DFT results

According to DFT-r2SCAN, Cs₄NaPbNS₃ (P1̄) has a computed band gap Eg of 0.77 eV. According to an optimally tuned hybrid, potassium cyanide (KCN) (P1) has a computed band gap Eg of 5.59 eV. According to DFT-r2SCAN, In2AlO4 (P21/m) has a computed band gap Eg of 2.06 eV. At the DFT-HSE06 level, LiSbN₂ (R3̄m) shows a computed band gap Eg of 3.31 eV. According to DFT-r2SCAN, Ta₃Pt₄C (Ama2) has a computed band gap Eg of 0.00 eV. According to DFT-HSE06, MnAl₂VSe₅ (Cm) has a computed band gap Eg of 1.56 eV. According to DFT-r2SCAN, FeCo3BeB (C2) has a computed band gap Eg of 0.00 eV. According to DFT-HSE06, Y₃NiBSe₇ (P6₃) has a computed band gap Eg of 2.15 eV. At the r²SCAN+rVV10 level, Cu2TeS (P-4m2) shows a computed band gap Eg of 0.00 eV. At the r²SCAN+rVV10 level, ordered VTe₀.₅Se₁.₅ (Pm) shows a computed band gap Eg of 0.00 eV. At the DFT-r2SCAN level, LiTiV₂S₄ (P3̄m1) shows a computed band gap Eg of 0.00 eV. According to DFT-HSE06, Y₂CuFeO₅ (Pmn2₁) has a computed band gap Eg of 2.23 eV. At the r²SCAN+U level, Ni2MnO4 (Imma) shows a computed band gap Eg of 0.00 eV. At the DFT-HSE06 level, terbium chromite (TbCrO₃) (Pnma) (remark: 4f levels left out) shows a computed band gap Eg of 4.42 eV. Measurements on it find an optical gap of 3.27 eV (from a Tauc plot for a direct gap, at an unstated temperature, by diffuse reflectance, on a powder). At the DFT-HSE06 level, stannite Ag₂ZnSiS₄ shows a computed band gap Eg of 2.40 eV. Measurements on Ag2ZnSiS4 (monoclinic, Pc) find a band gap of 3.28 eV (direct). At the DFT-HSE06 level, KBaRuF₆ (I4̄) shows a computed band gap Eg of 2.72 eV. At the DFT-HSE06 level, W₂MoN₆ (R32) shows a computed band gap Eg of 1.41 eV. According to r²SCAN+rVV10, GeSbBr₈ (P1̄) has a computed band gap Eg of 2.40 eV. At the r²SCAN+rVV10 level, Rh3Zn9As7 (P1) (no spin) shows a computed band gap Eg of 0.00 eV. According to DFT-HSE06, SrCe₂Se₄ (I4̄2d) has a computed band gap Eg of 2.67 eV. At the DFT-r2SCAN level, TiAu₆ (C2/m) shows a computed band gap Eg of 0.00 eV. At the DFT-HSE06 level, CsKP2 (P212121) shows a computed band gap Eg of 1.45 eV. At the r²SCAN+rVV10 level, SrSnSe2 (P4/mmm) shows a computed band gap Eg of 0.12 eV. According to DFT-HSE06, YSc(BO₃)₂ (C2) has a computed band gap Eg of 5.90 eV. At the DFT-HSE06 level, ReOCl4 (I4) shows a computed band gap Eg of 1.98 eV. According to DFT-HSE06, chlorine pentafluoride (ClF₅) (Cmc2₁) has a computed band gap Eg of 5.36 eV. At the DFT-r2SCAN level, YAlB₄ (Pbam) shows a computed band gap Eg of 0.00 eV. According to DFT-r2SCAN, ordered Sn₀.₂₅Si₀.₇₅ (Cmmm) has a computed band gap Eg of 0.00 eV. At the DFT-HSE06 level, AgInS2 (Pna21) shows a computed band gap Eg of 1.66 eV. Measurements on AgInS2 (Pna21) find a band gap of 1.98 eV (300 K, polarized electroreflectance). According to optB86b-vdW, BiGaO₃ (Cm) has a computed band gap Eg of 2.11 eV. According to DFT-HSE06, arsenic(V) oxide (As₂O₅) (Pnna) has a computed band gap Eg of 3.82 eV. At the DFT-HSE06 level, ZnFe₂S₄ (Ama2) shows a computed band gap Eg of 1.43 eV.